Computed values

r2SCAN meta-GGA gives MoZrN2 (No. 187) a DOS near EF (about ±0.4 eV) of 0.398 states/eV per atom.
HSE06 hybrid DFT predicts that Cl substituting for O (next to 2 Ta) in K2TaNbO6 (P4/mmm) (8.33% Cl) (remark: doubtful) has a calculated largest spacing between adjacent energy levels near the Fermi level of 2.396 eV, a total magnetization of the cell of 0.249 μ_B and a largest local spin magnetic moment μ_spin of 0.140 μ_B. Experimentally, undoped KTa0.5Nb0.5O3 (alloy) has a band gap of 3.6 eV.
DFT-LDA gives SnMo2TiS8 (No. 12) a DOS near EF (about ±0.4 eV) of 0.503 states/eV per atom.
PBE+D3(BJ) predicts that B1 LiF has a calculated largest spacing between adjacent energy levels near the Fermi level of 8.809 eV and a calculated ε(lowest unoccupied) − ε(highest occupied) of 8.809 eV. In the lab, it shows a band gap of 13.6 eV (direct).
DFT (PBE) gives a (010) slab of NbGaO4 (No. 65) (6.7 Å film) an EA of 4.3 eV.
optB88-vdW predicts that VNbO4 (Cmmm) has a calculated E_gap of 0.0 eV.
WC gives a (001) slab of C11b WSi2 (11.7 Å film) an electron work function of 4.5 eV. In the lab, WSi2 (I4/mmm) shows a work function of 4.7 eV (approximate mid-value of reported values).
PET-MAD-S 1.6 (machine-learned potential) gives the (11-20) surface of PbGe2C (P-6m2) (7.9 Å film) a surface energy of 0.8 J/m^2.
PBE+D4 gives InSe (No. 160) a calculated smallest direct gap of 0.279 eV. Experimentally, InSe (R3m) has a smallest direct gap of 1.35 eV (rhombohedral).
DFT-LDA predicts that a substitutional indium atom (In_Si) in Si (No. 141) (under +1% of biaxial strain in the (001) plane, 1 in 54) has a calculated largest spacing between adjacent energy levels near the Fermi level of 0.207 eV and a calculated ε(lowest unoccupied) − ε(highest occupied) of 0.000 eV. In experiments on undoped Si (phase not stated), the band gap is 1.12 eV (near room temperature).
DFT-LDA gives corundum-type In2O3 (No. 167) a calculated E_gap of 0.9 eV. When it is measured, the optical gap is 3.08 eV (rhombohedral (corundum-type), from the matched diffraction card and hexagonal indexing, powder, UV-visible absorption).
PET-OMat-S (machine-learned potential) predicts that the (100) surface of CaFe2PAs (I4mm) (7.8 Å film) has a surface energy of 1.4 J/m^2.